First-principles data

Compound  Symmetry  Case  Functional  Remark  Result  measured
NbNi3  P63/mmc  (0001) surface, 8.5 Å film  HSE03  -  electron work function 4.8 eV  -
AlVO4  Cmcm, no. 63  -  GAM  -  transverse wave speed cT in a polycrystalline solid 4.474 km s⁻¹; Debye temperature (elastic) 660.1 K  -
Ag2HPO4  P3112  Pb substituting for Ag (5-fold site), 1 in 6  r2SCAN  -  substitutional energy -0.7 eV  -
Ba6IrPt  R-3  (11-20) surface, 11.4 Å film  HISS  -  electronic DOS in a window of about ±0.2 eV centered on the Fermi energy 0.806 states/eV per atom  -
TaTcIrAl  F-43m, no. 216  -  PET-OMat-S (machine-learned potential)  -  bulk elastic modulus 243 GPa  -
CsNaPtAs2(100) slab  Cmcm, no. 63  film 13.6 angstroms in thickness  r2SCAN  -  valence band maximum below the vacuum level 2.6 eV  -
Ag5In3  P3m1, no. 156  neutral silver vacancy defect (site 1 of 5), Ag-rich limit, 32-atom supercell  HSE06  doubtful: it includes the strain energy of another functional's geometry  E_f 0.6 eV  -
ordered PbS0.125Se0.375Te0.5  R-3m, no. 166  neutral hydrogen interstitial defect, 32-atom host supercell  r2SCAN  -  largest displacement of a host atom 0.407 Å  -
BaHfV2O8  P-3m1, no. 164  nitrogen substitutional on oxygen (3-fold site), with 4.17% nitrogen  HSE06  doubtful  calculated maximum bandgap in the neighbourhood of the Fermi energy 2.239 eV  -
Pd5Au2Zn2(010) slab  C2/m, no. 12  film 6.0 angstroms in thickness  HISS  -  calculated Eg 0.0 eV  -
Sc4Pd2AuGa  R-3m  (10-10) surface, 4.0 Å film  MS1  doubtful: it includes the strain energy of another functional's geometry  γ_surf 1.5 J/m²  -
FeAl  Pm-3m, no. 221  -  PBEsol  -  electronic DOS in a window of about ±0.4 eV centered on the Fermi energy 1.161 states/eV per atom; spin polarization near the Fermi level -57.93 %; highest spin magnetic moment among all atomic sites 0.706 μB  ordered moment = 0 μB (for Fe)
CdInPSe  -  (11-20) film, about 8 Å thick (on the ordered crystal's own axes), with Sb for the outermost P  optB86b-vdW  -  valence band maximum below the vacuum level 5.2 eV  -
Ca5Cu2Cd  I4/mcm, no. 140  neutral cadmium vacancy defect, 32-atom simulation cell, with respect to the elemental phases  r2SCAN  -  E_f 1.4 eV  -
CaZn2AlSi  I-4m2  neutral Zn-on-Al antisite, 25-atom cell, from the pure elements  r2SCAN  -  E_f 0.1 eV  -
CaRuB  P4/nmm  -  PET-OMat-S (machine-learned potential)  -  lowest q = 0 optical phonon frequency ν_opt (minus sign if imaginary) 100.6 cm^-1  -
ordered Sc0.125In0.75Ga0.125N  Pm, no. 6  neutral nitrogen vacancy defect (site 7 of 8), 32-atom host supercell  PBEsol  -  calculated maximum bandgap in the neighbourhood of the Fermi energy 0.827 eV; calculated energy gap between occupied and unoccupied states 0.000 eV  -
ordered LaAs0.5Sb0.5(11-20) slab  P6_3/mmc, no. 194  film 6.6 angstroms in thickness  WC  doubtful: the gap is so narrow that the bands may be crossed or inverted  calculated Eg^dir 0.069 eV  -
Ba2AgO3  Immm, no. 71  lead substitutional on silver, with 11.1% lead  PBEsol  -  electronic DOS in a window of about ±0.4 eV centered on the Fermi energy 0.101 states/eV per atom  -
La3Rh9B2Ge  P-3m1, no. 164  -  PBEsol  -  bulk elastic modulus 166 GPa  -
Ta4Al2CN  P-3m1  (11-20) surface, 4.5 Å film  PBEsol  -  electronic DOS in a window of about ±0.2 eV centered on the Fermi energy 0.500 states/eV per atom  -
CaRuGa2(010) slab  Pnma, no. 62  film 10.2 angstroms in thickness  r2SCAN  -  mean nearest-neighbor separation 2.586 Å; slab thickness between the outermost nuclei 9.318 Å; shortest interatomic contact 2.411 Å  -
MgAuZn2  I-4m2  (100) surface, 8.1 Å film  HSEsol+SOC  doubtful: it includes the strain energy of another functional's geometry  γ_surf 1.1 J/m²  -
YPd2Si2  -  thin (100)-oriented layer, with a thickness of about 8 Å  optB86b-vdW  -  electron work function 4.5 eV  -